Simulation summary

[DFT (PBE)] W3Re (space group P2/m): transverse speed of sound in a polycrystal = 2.745 km/s, elastic Debye temperature = 363.4 K; vs measured: W0.75Re0.25 (alloy, A2 (bcc), Im-3m): Debye temperature = 351 K (calorimetric, low-temperature limit)
[MACE-MPA-0 (machine-learned potential)] CuAu-I ordered InGaAs2: transverse speed of sound in a polycrystal = 2.179 km/s, elastic Debye temperature = 242.4 K
[r2SCAN+rVV10] YN (space group P63/mmc), started as NiAs type: transverse speed of sound in a polycrystal = 4.076 km/s, elastic Debye temperature = 547.7 K
[DFT (PBEsol)] orthorhombic magnesium silicon arsenide (space group No. 33): transverse speed of sound in a polycrystal = 2.725 km/s, elastic Debye temperature = 317.0 K
[DFT (PBE)] cubic lanthanum oxyfluoride (space group No. 216): transverse speed of sound in a polycrystal = 2.795 km/s, elastic Debye temperature = 370.3 K
[DFT (PBE)] spinel cadmium indate (space group No. 227): transverse speed of sound in a polycrystal = 2.585 km/s, elastic Debye temperature = 354.4 K
[PET-MAD-S 1.6 (machine-learned potential)] hexagonal TiNbAlC (space group No. 187), ordered, space group P-6m2, 0% unlike pairs: transverse speed of sound in a polycrystal = 4.711 km/s, elastic Debye temperature = 639.0 K
[DFT (PBEsol)] monoclinic Ga2Al2N3P (space group No. 6): transverse speed of sound in a polycrystal = 4.403 km/s, elastic Debye temperature = 623.1 K
[r2SCAN meta-GGA] anatase TiO2 (space group I41/amd): transverse speed of sound in a polycrystal = 4.001 km/s, elastic Debye temperature = 595.8 K; vs measured: TiO2 (rutile, P42/mnm): transverse speed of sound = 5.14 km/s (polycrystal), Debye temperature = 726 K
[DFT (PBE)] cubic silicon (space group No. 206): transverse speed of sound in a polycrystal = 4.981 km/s, elastic Debye temperature = 619.3 K; vs measured: Debye temperature = 517 K (polycrystal, calorimetric, low-temperature heat capacity); Si (Fd-3m): transverse speed of sound = 5.5 km/s
[r2SCAN meta-GGA] ZrHf3O8 (space group P2/m): transverse speed of sound in a polycrystal = 3.582 km/s, elastic Debye temperature = 511.1 K
[DFT (PBEsol)] Ga4PAs2Sb (space group I-42m): transverse speed of sound in a polycrystal = 2.841 km/s, elastic Debye temperature = 328.5 K
[DFT (PBE)] cubic lead titanate, initialized in Pm-3m symmetry: transverse speed of sound in a polycrystal = 3.362 km/s, elastic Debye temperature = 480.2 K; vs measured: PbTiO3 (P4mm): Debye temperature = 337 K (polycrystal, calorimetric, specific heat)
[DFT (PBE)] Al3PAs2 (space group I-4m2): transverse speed of sound in a polycrystal = 3.628 km/s, elastic Debye temperature = 424.4 K
[DFT (PBE)] cubic hafnium (space group No. 225): transverse speed of sound in a polycrystal = 1.873 km/s, elastic Debye temperature = 220.8 K; vs measured: Hf (P63/mmc): Debye temperature = 252 K (low-temperature value); Hf (hcp, P63/mmc): transverse speed of sound = 2000 m/s
[DFT (PBEsol)] orthorhombic KCNTe (space group No. 57): transverse speed of sound in a polycrystal = 1.488 km/s, elastic Debye temperature = 169.1 K
[DFT (PBE)] orthorhombic Na2YTe2F (space group No. 65): transverse speed of sound in a polycrystal = 2.207 km/s, elastic Debye temperature = 238.4 K
[optB88-vdW] tetragonal Ga2AlPAs2 (space group No. 119): transverse speed of sound in a polycrystal = 3.215 km/s, elastic Debye temperature = 373.6 K
[SevenNet-0+D3(BJ) (machine-learned potential)] cubic BaSrF4 (space group No. 227): transverse speed of sound in a polycrystal = 2.297 km/s, elastic Debye temperature = 289.6 K
[SevenNet-l3i5 (machine-learned potential)] wurtzite aluminum phosphide (space group No. 186): transverse speed of sound in a polycrystal = 4.204 km/s, elastic Debye temperature = 507.5 K; vs measured: AlP (F-43m): Debye temperature = 687 K (300 K)
[DFT (PBEsol)] monoclinic In2Al2P3As (space group No. 6), using the In2Al2P3Sb cell parameters: transverse speed of sound in a polycrystal = 3.073 km/s, elastic Debye temperature = 347.4 K
[DFT-LDA] tetragonal InGaAl2Sb4 (space group No. 115): transverse speed of sound in a polycrystal = 2.415 km/s, elastic Debye temperature = 258.9 K
[DFT (PBEsol)] orthorhombic IrPdSi2 (space group No. 25): transverse speed of sound in a polycrystal = 2.815 km/s, elastic Debye temperature = 392.9 K
[DFT (PBEsol)] cubic scandium (space group No. 225): transverse speed of sound in a polycrystal = 2.808 km/s, elastic Debye temperature = 325.7 K; vs measured: Sc (P63/mmc): transverse speed of sound = 3.07 km/s; Sc (phase not stated): Debye temperature = 360 K (calorimetric, from low-temperature heat capacity)